Simulation summary

At the WC level, orthorhombic Sn2HfSiO8 in Cmmm shows a calculated minimum direct band gap of 2.030 eV.
At the DFT-r2SCAN level, Zr8AgAuIn2 in C2/m (+1% biaxial strain in the (001) plane) (remark: doubtful) shows a strain energy of 1.580 meV/atom.
At the DFT-PBEsol level, trigonal B4NP3 in P3m1 shows a vt (polycrystal) of 6.767 km s⁻¹ and a Debye temperature from elastic constants of 1027 K.
At the PET-OMat-S (machine-learned potential) level, orthorhombic ZrTa2C in Cmmm (+1% biaxial strain in the (001) plane) shows a strain energy of 4.121 meV/atom and an average in-plane stress (σxx + σyy)/2 (tensile > 0) of 3.991 GPa.
According to HSEsol+SOC, trigonal RhPd in P3m1 has a calculated E_gap of 0.0 eV.
According to SOGGA11, orthorhombic PbSn3Se2S2 in Cmmm (remark: doubtful: the cell and its end members may not have kept one structure) has a ΔE_mix vs. Cmmm PbSn3Se4 and Cmmm PbSn3S4 of 20.50 meV/atom.
According to DFT-PBEsol, Pt2InGa in P4/mmm has a lowest zone-centre optic mode frequency (negative when imaginary) of 46.59 cm^-1.
At the rSCAN level, rhombohedral Sr2NiCu in R3m (remark: doubtful: it includes the strain energy of another functional's geometry) shows a heat of formation of 0.0 eV per atom.
According to PBEsol+SOC, tetragonal Ru2Cu3 in I4/mmm has a D(E) averaged from about 0.2 eV below to about 0.2 eV above EF of 1.022 states/eV per atom.
At the DFT-r2SCAN level, rhombohedral ZrCoGe2Si2 in R3m (on the lattice of TiCoGe2Si2) shows a basal-plane resistivity due to electron-phonon scattering at 300 K of 19.97 μΩ-cm, a c-axis electron-phonon resistivity at 300 K of 13.86 μΩ-cm, a λep of 0.266 and an electronic MFP λe (T = 300 K) of 11.56 nm.
At the BLYP level, RuGe2 in C2/m (-1% uniaxial strain along [100]) shows an atomic volume of 17 A^3/atom.
According to DFT (LDA), CsKCa2As2 in P4mm has a heat of formation of -0.9 eV per atom.
According to HISS, orthorhombic scandium monogermanide in Cmcm (+1.5% shear strain between [001] and [100]) has a calculated E_gap of 0.0 eV.
According to WC, rhombohedral ordered Sn0.2Ge0.1Si0.7 in R3m (remark: doubtful: it includes the strain energy of another functional's geometry) has a heat of formation of 0.1 eV per atom.
According to DFT-r2SCAN, geikielite (magnesium metatitanate) has an isotropic shear modulus μ (Hill approximation) of 97.23 GPa, a Young's modulus (Voigt–Reuss–Hill average) of 247.8 GPa, an elastic stiffness constant C11 of 349.1 GPa, an elastic stiffness constant C12 of 147.5 GPa, an elastic stiffness constant C13 of 95.68 GPa and an elastic stiffness constant C33 of 289.6 GPa.
According to PET-MAD-S 1.6 (machine-learned potential), cubic Au7Sn in Fm-3m has an isotropic shear modulus μ (Hill approximation) of 14.34 GPa, a Young's modulus (Voigt–Reuss–Hill average) of 41.26 GPa, an elastic stiffness constant C11 of 131.3 GPa, an elastic stiffness constant C12 of 103.5 GPa, an elastic stiffness constant C44 of 14.61 GPa and a Hill-averaged Poisson ratio of 0.439.
At the PET-OMAD-S (machine-learned potential) level, monoclinic hafnia in C2/m shows an atomic volume of 14 A^3/atom. Measurements on HfO2 (P21/c) find a volume of 11.53 Å³/atom (diffraction).
At the DFT-PBEsol level, monoclinic RbAgF5 in C2/m (remark: doubtful: two programs disagree under PBEsol) shows an atomic volume of 16 A^3/atom.
At the DFT (LDA) level, orthorhombic chromium diarsenide in Pnnm (remark: not the ground state) shows an atomic volume of 16 A^3/atom.
At the GW (G₀W₀@HSE06) level, trigonal Na3In3SeS5 in P31m (at 1.5 GPa) shows a calculated minimum direct band gap of 3.481 eV.
According to DFT-HSE06, trigonal Ca2ScS3 in P-3m1 (on the lattice of Ca2YS3) has a calculated E_gap of 0.0 eV.
According to DFT-r2SCAN, monoclinic HfZrTaN3 in C2/c has a calculated E_gap of 0.0 eV.
At the DFT (LDA) level, tetragonal RbCl2F in P4/mmm (+1% uniaxial strain along [100], other dimensions held) shows a calculated minimum direct band gap of 2.211 eV.
According to PET-OMat-S (machine-learned potential), NaGdSe2 in R-3m (remark: without LO-TO splitting) has a maximum zone-center phonon frequency (no LO-TO splitting) of 180 cm^-1.
According to PET-OMAD-S (machine-learned potential), tetragonal LaRu2Ge2 in I4/mmm has an atomic volume of 18 A^3/atom.
According to DFT-r2SCAN, monoclinic cadmium pyrophosphate in C2/m has an electron effective mass of 0.42 m₀.
At the OFR2 level, orthorhombic ordered Sn0.5Ge0.2Si0.3 in Imm2 (-0.8% biaxial strain in the (100) plane) shows a D(E) averaged from about 0.2 eV below to about 0.2 eV above EF of 0.093 states/eV per atom.
According to DFT-PBEsol, BaTiTa2O8 in P-3m1 has an electron effective mass of 1.31 m₀.
According to DFT-PBEsol, RbNaH2Cl4 in I422 has an atomic volume of 23 A^3/atom.
According to DFT-PBEsol, tetragonal Hf4RhZn in P4/mmm has a bulk modulus B of 137 GPa.
According to PET-OMat-S+D3(BJ) (machine-learned potential), tetragonal CdPbAs2 in I-42d has an atomic volume of 30 A^3/atom.
According to rSCAN, cubic ordered Ge2.5Si0.5N4 in F-43m has an electron effective mass of 0.36 m₀.